Calculated properties

crystal & symmetry & case & observed & functional & volume [Å³/atom] \\
\hline
Bi4Sb2S3 & P-3m1 & - & - & r2SCAN+D3(BJ) & 28.4 \\
Al3ZnCa3Ge2 & P-62m & - & - & PET-OMat-S (machine-learned potential) & 21.1 \\
ordered GaTe0.5Se0.5 & R-3m & - & - & DFT-HSE06 & 22.8 \\
ordered YIn1.5Al1.5 & Pmmm & - & - & DFT-HSE06 & 21.8 \\
Ge4C & C2/m & - & - & GFN1-xTB (tight binding) & 19.3 \\
SnAlNaTe2Se2 & C2 & - & - & DFT (LDA) & 30.7 \\
Cu2ThK2S4 & C2/m & at 4.5 GPa & - & DFT-HSE06 & 21.4 \\
zinc-blende Si0.5Ge0.5 & F-43m & +0.5% [110] uniaxial strain & - & DFT-PBEsol & 21.3 \\
PtTe2 & Pnnm & - & PtTe2 (P-3m1): volume 24.43 Å³/atom (diffraction) & DFT-r2SCAN & 26.0 \\
Ga3Mg & Pm-3m & - & - & mBEEF & 17.8 \\
Ag3Ga & Pm-3m & - & - & DFT-PBEsol & 16.4 \\
ordered In0.6Al0.4P0.6As0.4 & R3m & at 3 GPa & - & GFN1-xTB (tight binding) & 23.5 \\
Pb4PtS4Se & R-3m & - & - & DFT-r2SCAN & 24.4 \\
ordered Mg0.75Hg0.25Te & P-43m & +1.5% [001] uniaxial strain & - & r2SCAN+D3(BJ) & 33.6 \\
Hf2Ta3WC6 & P-3m1 & - & - & DFT-r2SCAN & 11.4 \\
ordered Ga0.75Al0.25P0.25As0.75 & Pmm2 & - & - & DFT-PBEsol & 22.1 \\